DFT results

ScNb3C2P2 [P3m1] by HSE12s+SOC -> DOS near E_F (about ±0.2 eV) 0.194 states/eV per atom
C1 Hf1 In2 [#194] by HSE06 -> DOS near E_F (about ±0.2 eV) 0.664 states/eV per atom
Sn1 Ti3 [#221], -2.4% biaxial strain in the (110) plane by LDA -> DOS near E_F (about ±0.2 eV) 1.429 states/eV per atom, strain energy per atom 14.98 meV per atom, ⟨σ_∥⟩ (tension positive) -5.966 GPa
Fe3 Mo1 [#59] by PBEsol -> DOS near E_F (about ±0.2 eV) 1.210 states/eV per atom, spin polarisation in the vicinity of the Fermi level -17.83 %, maximum atom-resolved spin moment 0.619 Bohr magnetons
Ga1 In3 Sb4 [#166] by PBEsol -> DOS near E_F (about ±0.2 eV) 0.597 states/eV per atom
Ba2 Fe1 Pt1 Zn6 [#225], at 2 GPa by LDA -> DOS near E_F (about ±0.2 eV) 0.509 states/eV per atom
Al2 Mo3 Nb3 [#71] by LDA -> DOS near E_F (about ±0.2 eV) 0.555 states/eV per atom
Tl8Al [I4/mmm] by HSE06 -> DOS near E_F (about ±0.2 eV) 0.424 states/eV per atom
WC-type NbN, +4.5% shear strain between [11-20] and [1-100] by PBEsol -> DOS near E_F (about ±0.2 eV) 0.107 states/eV per atom, strain energy per atom 13.05 meV per atom, shear stress τ 8.816 GPa
As2 Bi3 Ga3 In2 [#44], -0.75% biaxial strain in the (001) plane by LDA -> DOS near E_F (about ±0.2 eV) 0.107 states/eV per atom
Mg2NiCu [Fm-3m] by PBEsol -> DOS near E_F (about ±0.2 eV) 0.423 states/eV per atom, ⟨v_F⟩ 7.770 10⁵ m/s, Voigt–Reuss–Hill shear modulus 37.78 GPa, modulus of elasticity (Hill average) 98.96 GPa, C11 105.2 GPa, C12 77.33 GPa
Fe1 Ni1 Pd2 [#123], -1% biaxial strain in the (001) plane by r2SCAN -> DOS near E_F (about ±0.2 eV) 0.607 states/eV per atom, spin polarisation in the vicinity of the Fermi level -58.63 %, maximum atom-resolved spin moment 3.473 Bohr magnetons, atomic orbital magnetic moment (most magnetic element) 0.055 Bohr magnetons, strain energy per atom 1.953 meV per atom, ⟨σ_∥⟩ (tension positive) -2.281 GPa
B1 Ga2 In1 Sb4 [#160] by PBEsol -> DOS near E_F (about ±0.2 eV) 0.083 states/eV per atom
Ce1 In1 Pd2 [#225] by LDA -> DOS near E_F (about ±0.2 eV) 1.699 states/eV per atom, ⟨v_F⟩ 2.191 10⁵ m/s, spin polarisation in the vicinity of the Fermi level 31.94 %, maximum atom-resolved spin moment 0.330 Bohr magnetons [experimental value: Ce1 In1 Pd2 (P63/mmc): ordered moment 0.11 μB (for Ce, In NMR and NQR in the antiferromagnetic state)]
Ga5 Rh1 U1 [#123] by PBEsol+SOC (remark: doubtful: the average over energy may be far from the value at the Fermi level itself, and can even change the other way) -> DOS near E_F (about ±0.2 eV) 0.821 states/eV per atom
Au2 Ca1 Mg2 [#139], on the lattice of BaMg2Au2 by PBEsol+U+SOC -> DOS near E_F (about ±0.2 eV) 0.432 states/eV per atom